formula	space group	system	lab value	theory	remark	result
Au5LaS4	No. 2	-	-	PET-MAD-S 1.6 (machine-learned potential)	-	lowest q = 0 optical phonon frequency ν_opt (minus sign if imaginary) 31.02 1/cm
Si2CGe	No. 8	-	-	PBEsol	-	D(E) averaged from about 0.4 eV below to about 0.4 eV above EF 0.153 states/eV per atom
SrCuO6I	No. 149	-	-	MACE-MPA-0 (machine-learned potential)	-	average volume per atom 14.2 A^3/atom
LiLuNiSn	F-43m	-	-	r²SCAN	-	average volume per atom 16.6 A^3/atom
Bi3SbV4O16	No. 3	+1.6% biaxial strain in (100), no Poisson relaxation	-	PBEsol	-	effective mass of electrons 1.45 m₀
Cd7HgS7Se	No. 160	-	-	SevenNet-l3i5 (machine-learned potential)	-	elastic stiffness c44 13.46 GPa; Poisson's ratio (Voigt–Reuss–Hill average) 0.366; polycrystalline longitudinal elastic wave velocity vl 3.805 km/s; isotropic aggregate VS 1.750 km/s; elastic Debye temperature θD 196.2 K
Sc2TiO	No. 194	ε_biax = +1% in the (0001) plane	-	WC	-	D(E) averaged from about 0.2 eV below to about 0.2 eV above EF 0.896 states/eV per atom
SrLa2HfO6	No. 148	-	-	SevenNet-l3i5 (machine-learned potential)	-	average volume per atom 16.3 A^3/atom
Cu5PO4Te	No. 129	-	-	r²SCAN	-	hole eff. mass (directional harmonic avg.) 0.705 m₀
Ta3MoN2	No. 156	+3% biaxial strain in (0001), no Poisson relaxation	-	r²SCAN	-	D(E) averaged from about 0.2 eV below to about 0.2 eV above EF 0.539 states/eV per atom; E_strain 39.30 meV atom⁻¹; direction-averaged in-plane stress σip (positive for tension) 14.82 GPa
LuLiSSe	No. 12	-	-	PET-OMat-S+D3(BJ) (machine-learned potential)	without LO-TO splitting	highest optical phonon frequency at Γ 410 1/cm
palmierite-type Sr3V2O8	-	-	volume 14.10 Å³/atom (diffraction)	r²SCAN	-	average volume per atom 14.1 A^3/atom
LuZr4In	Cmmm	-	-	HSE06	-	lowest q = 0 optical phonon frequency ν_opt (minus sign if imaginary) 76.85 1/cm
AuSbAs	No. 198	-	-	WC	-	average volume per atom 22.9 A^3/atom
ZrPtPb	F-43m	-	-	HSE06	-	bulk modulus B0 136 GPa
CuAgO3	No. 5	-	-	r²SCAN	-	a-axis lattice constant 10.03 Å; b-axis lattice constant 3.599 Å; unit-cell parameter c 7.836 Å; mass density 6.499 g cm⁻³; mean NN distance 1.873 Å; ∠(a, c) of the conventional cell 127.6 deg